Calculated properties

Compound, Space group, System, Theory, Remark, Result, experiment
MnAu4Ga, P-1, -, r2SCAN meta-GGA, -, gallium 4p occupation number per atom 2.5; centre of gravity of the occupied Ga 4p states with respect to the Fermi energy -4.35 eV, -
hexagonal Mg2NiAs2 (magnesium nickel arsenide), "P63/mmc, No. 194", -, r2SCAN meta-GGA, -, PDOS(EF) of nickel 3d orbitals per eV per atom of Ni 1.02; PDOS(EF) of arsenic 4s orbitals per eV per atom of As 0.013; PDOS(EF) of arsenic 4p orbitals per eV per atom of As 0.87, -
Li4NI, Pbcm, -, r2SCAN meta-GGA, -, dNN(Li–N) 1.89 Å; dNN(Li–I) 2.86 Å, -
Ag5Al4, I4/mmm, -, r2SCAN meta-GGA, -, volume per atom 16.4 Å³/atom, -
monoclinic Y5Br8 (yttrium bromide), "C2/m, No. 12", -, r²SCAN+rVV10, -, σ_abs/V for a small spherical nanoparticle in water at λ = 400–700 nm 17 μm²/μm³; σ_abs/V for a small spherical nanoparticle in water at λ = 700–1350 nm 4.3 μm²/μm³, -
orthorhombic Y-Ag-Al compound Y2AgAl, "Pmma, No. 51", -, r2SCAN meta-GGA, -, yttrium 4d occupation number per atom 2.2; centre of gravity of the occupied Y 4d states with respect to the Fermi energy -1.89 eV; silver 4d occupation number per atom 9.7; centre of gravity of the occupied Ag 4d states with respect to the Fermi energy -5.17 eV; aluminum 3p occupation number per atom 2.3; centre of gravity of the occupied Al 3p states with respect to the Fermi energy -1.96 eV, -
orthorhombic SnTe2 (tin telluride), "Pbca, No. 61", -, r²SCAN+rVV10, -, electronic density of states at the Fermi level N(EF) 0.17 per eV per atom, -
monoclinic Sc3GeTe2, "C2/c, No. 15", -, r2SCAN meta-GGA, -, unscreened free-carrier plasma energy ħω_p 3.26 eV; lowest bare plasma energy over all polarisations 2.92 eV; lowest bulk plasmon energy 0.89 eV; energy width of the transparent range above the plasmon 0.00 eV; solar absorptance of an opaque sample 60 %; light transmittance τv of a 10 nm layer 36 %, -
monoclinic NpHgGe2O8, "C2/m, No. 12", -, r2SCAN meta-GGA, -, electron DOS effective mass 13 mₑ; effective density of states in the conduction band at 300 K 1.2e+21 per cm³; energy separation to the next conduction band of the same spin 0.05 eV; mh 3.8 mₑ; hole density-of-states effective mass 4.0 mₑ; hole effective density of states (Nv) at 300 K 2e+20 per cm³, -
orthorhombic EuCrH5 (europium chromium hydride), "Pnma, No. 62", -, r2SCAN meta-GGA, -, magnetization 0.73 T; spin polarization at the Fermi level 71 %, -
trigonal NaTlCaBr6 (sodium thallium calcium bromide), "P-31c, No. 163", -, r²SCAN+rVV10, -, thallium 6s occupation number per atom 1.1; centre of gravity of the occupied Tl 6s states with respect to the top of the valence band -5.47 eV; thallium 6p occupation number per atom 1.4; bromine 4p occupation number per atom 5.5; centre of gravity of the occupied Br 4p states with respect to the top of the valence band -1.16 eV, -
tetragonal Ba-Zn-In-Sn compound BaZnIn2Sn, "I4mm, No. 107", -, r2SCAN meta-GGA, -, ε′(633 nm) 0.42; imaginary part of the relative permittivity at 633 nm 29, -
hexagonal CaIrO3 (calcium iridium oxide), "P6322, No. 182", -, r2SCAN meta-GGA, "metallic, and in good metals electrons carry most of the heat", "bulk modulus divided by modulus of rigidity 2.58; longitudinal wave speed cL 5.03 km s⁻¹; shear-wave speed cs 2.54 km s⁻¹; average speed of sound 2.85 km s⁻¹; Debye temperature (ΘD) 356 K; κph,min 0.99 W/(m K)", "CaIrO3 (Cmcm): Debye temperature = 433 K (polycrystal, calorimetric, Cp/T against T^2 below 14 K)"
triclinic Tl3Fe2Br8 (thallium iron bromide), "P1, No. 1", -, r²SCAN+U+rVV10 shifted to the HSE06 gap, -, n(0) 2.08; ε_inf 4.34; 589 nm refractive index 2.23; optical anisotropy Δn in the long-wavelength limit 0.067; birefringence at 589 nm 0.111; direct-transition absorption onset at α = 1 × 10⁴ cm⁻¹ 1.76 eV, -
triclinic C10H5F4MnO2, "P-1, No. 2", -, r²SCAN+rVV10, -, valence-band hole effective mass at an angle of 3° to a 9.9 mₑ; hole mass 11° off the (010) normal 49 mₑ, -
orthorhombic LaSnGe (lanthanum tin germanide), "Cmcm, No. 63", -, r2SCAN meta-GGA, -, interband contribution to ε2 at 3 eV 15; interband contribution to ε2 at 5 eV 8.0, -
In2Sn2S5, C2/m, -, r²SCAN+rVV10 shifted to the HSE06 gap, -, "RI (589 nm, ⊥ bc plane) 3.21; refractive index along the b axis at 589 nm 3.40; real part of the refractive index for E ∥ c at 589 nm 3.65", -
hexagonal Ca-Pd-Sn compound CaPd6Sn, "P-6m2, No. 187", -, r2SCAN meta-GGA, -, ΔEf -0.50 eV atom⁻¹, -
orthorhombic Bi2HgNpO8 (bismuth mercury neptunium oxide), "Cmmm, No. 65", -, r2SCAN meta-GGA, -, Fermi-level DOS including spin-orbit effects 0.16 per eV per atom, -
rhombohedral TaNbC2 (tantalum niobium carbide), "R3m, No. 160", -, r2SCAN meta-GGA, -, spectral reflectance R(λ) at 450 nm 51 %; spectral reflectance R(λ) at 550 nm 54 %; spectral reflectance R(λ) at 633 nm 57 %; spectral reflectance R(λ) at 650 nm 58 %, -
monoclinic FeAuSb4 (iron gold antimonide), "P2/m, No. 10", -, r2SCAN meta-GGA, -, elastic stiffness C46 6.8 GPa, -
orthorhombic WMoO4 (tungsten molybdenum oxide), "Cmmm, No. 65", -, r²SCAN+U, -, electron DOS effective mass 0.99 mₑ; effective density of states in the conduction band at 300 K 2.5e+19 per cm³; energy separation to the next conduction band of the same spin 1.72 eV; absolute energy difference between the majority- and minority-spin conduction band edges 1.02 eV; mh 1.6 mₑ; hole density-of-states effective mass 1.6 mₑ, -
Ca2CrVO7, Cm, -, r²SCAN+U, -, average Bader volume per Ca atom 12.6 Å^3; average Bader volume per Cr atom 7.5 Å^3; average Bader volume per V atom 7.5 Å^3; average Bader volume per O atom 17.2 Å^3, -
WMoSe2S2, P3m1, -, r²SCAN+rVV10, -, average QTAIM charge of W 1.31 e; average QTAIM charge of Mo 1.18 e; average QTAIM charge of Se -0.54 e; average QTAIM charge of S -0.71 e, -
monoclinic Sr-Pd-In-Sn compound SrPd2InSn, "P21/m, No. 11", Sn-119 Mossbauer data, r2SCAN meta-GGA, -, tin isomer shift referenced to SnO2 or CaSnO3 1.82 mm/s; Sn Mössbauer ΔEQ 0.32 mm/s; EFG tensor eigenvalue Vzz for Sn -3.39 ×10²¹ V/m²; ηQ(Sn) 0.89, -
monoclinic NbEuO4, -, -, r2SCAN meta-GGA, -, incompressibility 136 GPa, -
Rh2B, Pnnm, -, r2SCAN meta-GGA, "metallic, and in good metals electrons carry most of the heat", "bulk modulus divided by modulus of rigidity 3.71; longitudinal wave speed cL 5.86 km s⁻¹; shear-wave speed cs 2.61 km s⁻¹; average speed of sound 2.94 km s⁻¹; Debye temperature (ΘD) 383 K; κph,min 1.2 W/(m K)", -
monoclinic Hf-Zr-In compound Hf3Zr2In2, "C2/m, No. 12", -, r2SCAN meta-GGA, -, shortest Hf–Hf distance 3.02 Å; dNN(Hf–In) 3.04 Å; dNN(Hf–Zr) 3.08 Å, -
hexagonal Ti6CuP2 (titanium copper phosphide), "P-62m, No. 189", -, r2SCAN meta-GGA, -, electronic density of states at the Fermi level N(EF) 0.70 per eV per atom, -
rhombohedral NiPuF6 (nickel plutonium fluoride), "R-3, No. 148", -, r²SCAN+U, -, average QTAIM charge of Ni 1.54 e; average QTAIM charge of Pu 2.80 e; average QTAIM charge of F -0.72 e, -
ErCuS2, Pnma, -, r2SCAN meta-GGA, 4f levels left out, dE_g/dP -17.1 meV/GPa; theoretical band gap volume deformation potential 1.37 eV; theoretical volume deformation potential of the minimum direct band gap 0.56 eV; bulk modulus under hydrostatic loading 80.3 GPa, -
cubic Ti-Co-In compound TiCo4In, "F-43m, No. 216", -, r2SCAN meta-GGA, -, average QTAIM charge of Ti 1.38 e; average QTAIM charge of Co -0.38 e; average QTAIM charge of In 0.15 e, -